Simulation summary

PbSiGe2 (P-4m2); PET-OMAD-S (machine-learned potential); shear modulus (Hill average): 24.46 GPa; Young's modulus (Hill average): 63.83 GPa; elastic constant C11: 90.35 GPa; elastic constant C12: 35.85 GPa; elastic constant C13: 39.70 GPa; elastic constant C33: 79.63 GPa
Sc2InN3 (P-3m1); HSE03; calculated smallest direct gap: 3.117 eV
Ta4N5 (I4/m); PET-OMat-S (machine-learned potential); energy of formation: -1.14 eV per atom
Mg3CdZn4O8 (Pm); MACE-MPA-0+D3(BJ) (machine-learned potential); lowest optical phonon at the zone centre (negative if imaginary): 57.04 cm⁻¹
TaCrCN (P3m1), constrained to the TaMoCN lattice; DFT-PBE; density of states within about 0.2 eV of the Fermi level: 0.506 states/eV per atom; mean Fermi velocity: 2.273 10⁵ m/s
ZrNCl, sheet, +1.2% biaxial strain in its plane; DFT-PBEsol; mean distance to the nearest neighbour: 2.294 Å; height between the outermost atoms: 5.554 Å; shortest distance from N to its first shell of neighbours: 2.138 Å; longest distance from N to its first shell of neighbours: 2.154 Å
BAl2Sb2As (P3m1); DFT-PBEsol; elastic constant C33: 152.2 GPa; elastic constant C44: 28.61 GPa
Li2HfMoO6 (R3), +1.6% (0001) biaxial strain, out-of-plane dimension fixed; DFT-HSE06; calculated band gap: 4.52 eV
PbMgS2 (R3m); PBE0@PBE; calculated band gap: 2.59 eV
TaSnS4 (P-3m1); PBE+D3(BJ); density of states within about 0.2 eV of the Fermi level: 0.314 states/eV per atom
clinopyroxene MgGeO3 (C2/c), +3.6% axial strain along [001] at fixed cross-section; DFT-PBEsol; calculated band gap: 2.39 eV [measured: unstrained MgGeO3 (Pbca): optical gap 5.68 eV (polycrystal, 295 K, diffuse reflectance)]
WNb3 (P4/mmm), constrained to the WMo3 lattice; DFT-PBEsol; elastic constant C13: 239.6 GPa; elastic constant C33: 435.0 GPa; elastic constant C44: 48.29 GPa; Poisson's ratio (Hill average): 0.401; longitudinal speed of sound in a polycrystal: 5.588 km/s; transverse speed of sound in a polycrystal: 2.273 km/s
ZrS2 (P-3m1); PBE+D3(BJ); volume: 21.8 Å³ per atom
Ta4VN5 (P-6m2), +1.6% (0001) biaxial strain, out-of-plane dimension fixed; DFT-PBEsol; calculated band gap: 0.00 eV
β-WB (Cmcm), +0.75% uniaxial strain along [001]; MACE-MPA-0 (machine-learned potential); volume: 10.5 Å³ per atom [measured: unstrained WB (I41/amd): volume 10.27 Å³/atom (diffraction)]
Li8VO6 (R-3); DFT (LDA); largest spin moment on one atom: 0.885 μB
LiCoOS (R3m), external pressure of 8 GPa; DFT-PBEsol; lattice constant a: 3.014 Å; lattice constant c: 15.48 Å; density: 4.661 g/cm³; mean distance to the nearest neighbour: 2.007 Å; mean distance from the Co site to its 6 nearest neighbours: 2.080 Å
TiTa2WCo8 (P3m1); DFT-PBEsol; density: 12.38 g/cm³; mean distance to the nearest neighbour: 2.446 Å; lattice constant a: 4.661 Å; lattice constant c: 7.597 Å; mean distance from the W site to its 16 nearest neighbours: 2.756 Å
TiWRu3Ni3 (Pmm2), +4.5% biaxial strain in the (100) plane, other dimensions held; DFT-PBEsol; density of states within about 0.2 eV of the Fermi level: 1.041 states/eV per atom; energy relative to the unstrained cell: 82.44 meV/atom; mean in-plane stress, positive in tension: 20.46 GPa
As2S3, two-dimensional (2D) nanosheet; DFT (LDA); electron affinity: 4.53 eV
zinc blende GaAs, biaxial ε∥ = -1%, (110) plane; HSE06@PBE; calculated band gap: 1.33 eV [measured: unstrained GaAs (cubic, F-43m): band gap 1.42 eV (direct)]
B2 NiMn (Pm-3m); RPBE; density of states within about 0.2 eV of the Fermi level: 0.729 states/eV per atom; mean Fermi velocity: 3.792 10⁵ m/s; spin polarisation near the Fermi level: -50.18 %; largest spin moment on one atom: 3.564 μB
C40 NbSi2 (P6422), +3% uniaxial strain along [1-100]; AM05; density of states within about 0.2 eV of the Fermi level: 0.378 states/eV per atom
ZrTi2W3N6 (P3m1); PET-OMAD-S (machine-learned potential); energy of formation: -1.02 eV per atom
NbAs (Fm-3m); DFT-PBEsol; calculated band gap: 0.00 eV [measured: NbAs (I41md): band gap 0 eV (metallic, no gap)]
PdNi3Ge2Si2 (Pm), +3% uniaxial strain along [001]; LAK; density of states within about 0.2 eV of the Fermi level: 0.294 states/eV per atom
Ga2NBr (P-6m2); r2SCAN+rVV10; hole mass (harmonic mean over directions): 1.268 m_e
Mg17Eu2Ru4 (I-42m); PBE+U; net moment: 0.61 μB per atom
BaMnPAs (I4/mmm), at 0.5 GPa; MACE-MPA-0 (machine-learned potential); volume: 21.7 Å³ per atom
VTaC2 (I41/amd); AM05 (remark: doubtful: it includes the strain energy of another functional's geometry); energy of formation: -0.57 eV per atom
ordered W0.75Mo0.25S2 (Imm2), biaxial ε∥ = +2.25%, (010) plane; PET-OMAD-S+D3(BJ) (machine-learned potential); volume: 17.1 Å³ per atom
WCo (Pm-3m), constrained to the TaCo lattice; DFT-PBEsol; mean distance to the nearest neighbour: 2.626 Å; mean distance from the W site to its 8 nearest neighbours: 2.626 Å